{"formula": "CaF2-type NiSi2", "case": "+1.5% (001) biaxial strain", "xc": "DFT-PBEsol", "volume [Å³/atom]": 13.2, "measured": "unstrained NiSi2 (Fm-3m): volume = 13.17 Å³/atom (diffraction)"}
{"formula": "WGeC2", "sg": "P3m1", "xc": "PET-OMat-S (machine-learned potential)", "volume [Å³/atom]": 12.8}
{"formula": "ordered Hf0.5Ti0.5O2", "sg": "#26", "xc": "AM05", "volume [Å³/atom]": 18.4}
{"formula": "HfVN2", "sg": "#47", "case": "-0.75% (001) biaxial strain", "xc": "DFT-PBE", "volume [Å³/atom]": 10.5}
{"formula": "MnCo3", "sg": "#123", "case": "+1% (001) biaxial strain", "xc": "revPBE", "volume [Å³/atom]": 12.0}
{"formula": "GaN", "xc": "DFT-PBE", "volume [Å³/atom]": 11.8, "measured": "volume = 11.52 Å³/atom (diffraction)"}
{"formula": "bcc Fe", "sg": "#229", "case": "-2% (001) biaxial strain", "xc": "PET-OMat-S (machine-learned potential)", "volume [Å³/atom]": 11.1, "measured": "unstrained Fe (Im-3m): volume = 11.77 Å³/atom (300 K, diffraction)"}
{"formula": "CoAg2Cu2", "sg": "#160", "case": "+1% (0001) biaxial strain", "xc": "DFT-PBEsol", "volume [Å³/atom]": 13.6}
{"formula": "LiPt7", "sg": "#225", "case": "+0.8% uniaxial strain parallel to [110]", "xc": "GFN1-xTB (tight binding)", "volume [Å³/atom]": 15.7, "measured": "unstrained LiPt7 (Fm-3m): volume = 14.41 Å³/atom (diffraction)"}
{"formula": "ordered ZnSi0.25Ge0.75N2", "sg": "#1", "case": "-1.2% uniaxial strain parallel to [010]", "xc": "DFT-PBE", "volume [Å³/atom]": 12.0}
{"formula": "CdZnNI", "sg": "R3m", "xc": "DFT-PBE", "volume [Å³/atom]": 19.8}
{"formula": "Pt2GeSi", "sg": "P21/m", "xc": "DFT-PBE", "volume [Å³/atom]": 16.2}
{"formula": "ZnGeO3", "sg": "Cm", "xc": "rigid-ion Morse (force field)", "volume [Å³/atom]": 10.8}
{"formula": "Sr2FeP3", "sg": "#14", "xc": "DFT-PBE", "volume [Å³/atom]": 22.4}
{"formula": "MgAg", "sg": "Pm-3m", "xc": "DFT-r2SCAN", "volume [Å³/atom]": 17.9, "measured": "volume = 17.64 Å³/atom (diffraction)"}
{"formula": "ordered AlAs0.5Sb0.5", "sg": "#115", "case": "-3% uniaxial strain parallel to [100]", "xc": "DFT-r2SCAN", "volume [Å³/atom]": 25.7}
{"formula": "Na2ClF", "sg": "P4/mmm", "xc": "DFT (LDA)", "volume [Å³/atom]": 16.7}
{"formula": "ordered Hg0.875Zn0.125Se0.375Te0.625", "sg": "#160", "case": "+1.5% (0001) biaxial strain", "xc": "DFT-PBEsol", "volume [Å³/atom]": 32.2}
{"formula": "SrBiFeMnO6", "sg": "#146", "case": "-4.5% uniaxial strain parallel to [0001]", "xc": "PET-OMat-S (machine-learned potential)", "volume [Å³/atom]": 11.8}
{"formula": "Ag3Cu2In", "sg": "#187", "case": "+3% (0001) biaxial strain", "xc": "DFT-PBE", "volume [Å³/atom]": 17.6}
{"formula": "ordered Mg0.5Cd0.5Se", "sg": "#43", "xc": "PET-OMat-S (machine-learned potential)", "volume [Å³/atom]": 28.4}
{"formula": "ordered Mg0.75Zn0.25O", "sg": "#160", "xc": "DFT-PBE", "volume [Å³/atom]": 9.8}
{"formula": "RuO2", "sg": "I41/amd", "xc": "DFT-PBEsol", "volume [Å³/atom]": 11.8, "measured": "RuO2 (P42/mnm): volume = 10.46 Å³/atom (diffraction)"}
{"formula": "InGaTe3", "sg": "#155", "xc": "DFT-r2SCAN", "volume [Å³/atom]": 30.4}